Simulation summary

Task: estimate the DD-RSH-CAM result for InGa₂P₃ (I4̄m2) (+2.4% (001) biaxial strain).
Answer: calculated band gap Eg 1.71 eV

Task: estimate the GGA-PBEsol result for NbWCr₂ (Fm3̄m) (using the VWCr₂ cell parameters).
Answer: calculated band gap Eg 0.00 eV

Task: estimate the r²SCAN result for Cu₄S₃O (I4̄2m) (pressurized to 2.5 GPa).
Answer: calculated band gap Eg 0.00 eV

Q: What does HSE give for Pb₇SnS₈ (Fm3̄m)?
A: The calculated band gap Eg is 0.40 eV.

Q: What does HSE give for Mg₂ZrTaN₄ (P2/m)?
A: The calculated band gap Eg is 0.00 eV.

Task: estimate the HSE result for NbTi2C2N (P3m1) (on the lattice of HfTi2C2N).
Answer: calculated band gap Eg 0.00 eV

Q: What does r2SCAN+rVV10 give for Ca₂Co₃Au (R3̄m) ((101̄0) biaxial strain, ε∥ = +2%, ε⊥ = 0)?
A: The calculated band gap Eg is 0.00 eV.

Task: estimate the HSE result for Te (P3₁21) (pressurized to 2 GPa).
Answer: calculated band gap Eg 0.51 eV
Experimentally, Te (P3221) at ambient pressure has a band gap of 0.33 eV.

Task: estimate the r2SCAN+SOC result for AgInSn (P2/m).
Answer: calculated band gap Eg 0.00 eV

Q: What does PBEsol+DMFT give for FeSeS (Pmn2₁) (shear strain of +2.25% between the [010] and [001] directions)?
A: The calculated band gap Eg is 0.53 eV.

Q: What does sX-LDA give for NaBiZr2O6 (Imm2)?
A: The calculated band gap Eg is 3.96 eV.

Task: estimate the r²SCAN result for Ba₃SrCa₂F₆ (C2/m).
Answer: calculated band gap Eg 0.00 eV

Q: What does r²SCAN give for GaAlN2 (P3m1) (+2.4% biaxial strain in the (10-10) plane)?
A: The calculated band gap Eg is 2.92 eV.

Task: estimate the HISS result for Mg₃HgRhNi (C2).
Answer: calculated band gap Eg 0.00 eV

Task: estimate the HSE result for PbMg₂ZnSe₄ (Pm).
Answer: calculated band gap Eg 1.62 eV

Q: What does TPSS give for CdAlInS₄ (I4̄)?
A: The calculated band gap Eg is 1.95 eV.
As measured, CdAlInS4 (hexagonal) has a band gap of 3.2 eV.